| compound | space group | case | observed | method | remark | result |
|---|---|---|---|---|---|---|
| Ti2NbAl5 | I4/mmm | - | - | PET-OMat-S (machine-learned potential) | - | lowest zone-centre optic mode frequency (negative when imaginary) 153.0 1/cm |
| C18H8N4Te2 | C2/m | +2% biaxial strain in the (001) plane, other dimensions held | - | r²SCAN+D3(BJ) | - | calculated bandgap 0.00 eV |
| BaSn2Te3 | P-3m1 | P3m1 order with 33% unlike pairs | - | DFT (LDA) | - | CBM effective mass 0.21 m0 |
| Ta3Nb4 | I4/mmm | - | - | hybrid DFT (HSE06) | - | E_form 0.00 eV per atom |
| SnGe2SeTe2 | P-3m1 | - | - | OFR2 | doubtful: it includes the strain energy of another functional's geometry | E_form -0.14 eV per atom |
| ZnSc2Zr | P4/mmm | - | - | SevenNet-l3i5 (machine-learned potential) | - | E_form -0.16 eV per atom |
| Sc5Rh4Cu | P4/mmm | +4.5% shear strain between [100] and [001] | - | DFT (r2SCAN) | - | average distance from each atom to its closest neighbor 2.745 Å; distance from scandium to the closest atom in its first coordination shell 2.738 Å; maximum first-shell Sc–neighbour separation r_max 2.848 Å |
| CoNi2Ga | P4/mmm | -3% biaxial strain in the (001) plane, other dimensions held | - | DFT-PBEsol | - | lowest zone-centre optic mode frequency (negative when imaginary) 182.7 1/cm |
| silver carbonate | P21/m | - | - | hybrid DFT (HSE06) | - | calculated direct gap Eg,dir 2.824 eV |
| CoNiCu4Al4 | Cm | at 4.5 GPa | - | WC | - | mean density of states in a window of roughly ±0.2 eV centred on EF 0.519 states/eV per atom |
| CdBe3S3Se | Pmm2 | - | - | hybrid DFT (HSE06) | - | calculated bandgap 3.55 eV |
| MoSn3S6Se2 | C2/m | at 2 GPa | - | DFT (LDA) | - | mean density of states in a window of roughly ±0.4 eV centred on EF 0.539 states/eV per atom |
| CsMnCl3 | Pm-3m | -3% biaxial strain in the (001) plane | unstrained CsMnCl3 (CsMnCl3 I (rhombohedral, 9-layer), R-3m): density = 3.48 g/cm³ (immersion) | DFT-PBEsol | - | calculated density 4.038 g/cm3; average distance from each atom to its closest neighbor 2.657 Å; distance from chlorine to the closest atom in its first coordination shell 2.428 Å; maximum first-shell Cl–neighbour separation r_max 2.564 Å; perpendicular strain ε⊥ along the (001) normal 2.429 % |
| zirconium disulfide | R-3m | - | ZrS2 (P-3m1): bulk modulus = 32.7 GPa (powder, synchrotron XRD without pressure medium) | DFT (LDA) | - | K0 40 GPa |
| C2H6N10S2 | P-1 | at 3 GPa | - | r²SCAN+D3(BJ) | - | a-axis lattice constant 5.388 Å; unit cell dimension b 5.575 Å; lattice parameter c 6.756 Å; calculated density 2.075 g/cm3; average distance from each atom to its closest neighbor 1.249 Å; distance from nitrogen to the closest atom in its first coordination shell 1.034 Å |
| Au2CdGeSe4 | Amm2 | - | - | BEEF-vdW | - | calculated bandgap 0.00 eV |